GaAsSiTe (space group P3m1); evGW@r2SCAN; calculated E_g^dir 1.118 eV
ordered MgSe0.5Te0.5 (space group R-3m), [1-100] axis strained uniaxially by -0.5%; optB88-vdW; volume 24.0 Å^3/atom
Mg2CoZn3 (space group R-3m); r2SCAN-L; calculated energy band gap 0.00 eV
HfPt3S3Se5 (space group Pm); HSE06+D3(BJ); calculated E_g^dir 1.125 eV
B4AsP3 (space group P-43m); MS1; volume 12.2 Å^3/atom
SrNi2Si2 (space group I4/mmm), -3.6% equibiaxial strain in (001); hybrid DFT (HSE06); volume 16.4 Å^3/atom
ordered W0.5Mo0.5S2 (space group P-6m2); r2SCAN+D3(BJ); calculated E_g^dir 1.581 eV [experiment: W0.5Mo0.5S2 (alloy, P63/mmc): smallest direct gap = 1.92 eV (80 K, reflectance)]
AlZn2SbSO5 (space group P1), in the ScZn2SbSO5 lattice; DFT (r2SCAN) (remark: doubtful); ε(0) 22.2
SrPbCdO2ICl (space group Cm); DFT (PBEsol); wavenumber of the lowest-lying optical phonon at the Brillouin zone centre (negative if imaginary) 51.38 cm^-1
TaMo4CN4 (space group P3m1); DFT (PBEsol); room-temperature resistivity 30.0 μΩ cm
ordered Sn0.25Si0.75 (space group Pmmn), [010] axis strained uniaxially by -3%; WC; strain energy E_s 8.402 meV atom⁻¹; applied uniaxial stress (σ > 0 for tension) -3.851 GPa
Be2GeTiP4 (space group I-4); MACE-MPA-0 (machine-learned potential); Hill shear modulus 17.69 GPa; polycrystalline Young's modulus (Hill) 49.03 GPa; elastic constant C11 81.05 GPa; elastic constant C12 63.63 GPa; elastic constant C13 66.65 GPa; elastic constant C33 90.26 GPa
rock-salt GaTe (space group Fm-3m), -1% uniaxial strain along [111]; HISS+SOC; electronic DOS in a window of about ±0.2 eV centered on the Fermi energy 0.377 states/eV per atom; mean magnitude of the group velocity on the Fermi surface 11.83 10⁵ m/s; strain energy E_s -0.344 meV atom⁻¹; applied uniaxial stress (σ > 0 for tension) 0.138 GPa
PdPt5Ag2 (space group Immm); DFT (r2SCAN); crystallographic density D_x 17.29 g/cm^3; nearest-neighbor distance averaged over all atoms 2.767 angstrom; lattice constant a 5.534 angstrom; unit-cell edge length b 5.553 angstrom; unit-cell parameter c 8.112 angstrom; average distance between Pd and its 12 nearest neighbours 2.804 angstrom
WP (space group I41md); PET-OMAD-S (machine-learned potential); enthalpy of formation -0.45 eV atom⁻¹
Y6LuScO2 (space group Fm-3m); SevenNet-l3i5 (machine-learned potential); volume 22.8 Å^3/atom